DFT results

Compound, Symmetry, Theory, Remark, Computed band gap E_g [eV], measured
Ag2SiO3, Cmc21, DD-r²SCANH with spin-orbit coupling, -, 2.5, -
Na2BaGa2O2N2, P42/m, HSE06, -, 2.7, -
BAsO3, P213, G0W0 with spin-orbit coupling, -, 8.5, -
BaTaVO6, Pmc21, HSE06, -, 2.7, -
In2(PO4)F, Pna21, HSE06, -, 3.6, -
Y2ReO5, I4/m, HSE06, -, 2.0, -
Ba6LaY(BO3)6, R-3, r²SCAN, -, 5.3, -
LaZnSbO, P4/nmm, HSE06, -, 0.6, -
VWSe2S2, P-6m2, r²SCAN+rVV10, -, 0.0, -
InAsSe3, Pnma, r²SCAN+rVV10, -, 0.5, -
In3Ir5S12, Cc, HSE06, -, 1.4, -
ZnAlSbTe, Pmm2, r²SCAN+rVV10, -, 1.1, -
Sr3Al2O6, P21/c, HSE06, -, 5.3, Sr3Al2O6 (Pa-3): band gap = 6.3 eV
Sr3Hf2O7, Cmc21, G0W0 with spin-orbit coupling, -, 6.5, -
PaUTi, P6/mmm, r²SCAN, -, 0.0, -
CaMnSb3, Pbcm, r²SCAN, -, 0.0, -
zinc-blende GaN, F-43m, DD-r²SCANH with spin-orbit coupling, -, 3.5, "band gap = 3.23 eV (β, 300 K, direct)"
Be3Sn2P4Se, P222, DD-r²SCANH with spin-orbit coupling, -, 2.1, -
Ca4LaBi3O, P4/mmm, r²SCAN, without spin-orbit coupling, 0.4, -
Y3AlPo6, Cmc21, HSEsol, -, 1.3, -
Ca3MgB8O16, P21, r²SCAN, -, 6.6, -
Cu2SiTe3, Cc, HSE06, -, 0.9, -
ZnAs, Pbca, HSE06, -, 0.9, band gap = 0.9 eV (diffuse reflectance)
PbBiAsS, R3m, HSE06, without spin-orbit coupling, 0.5, -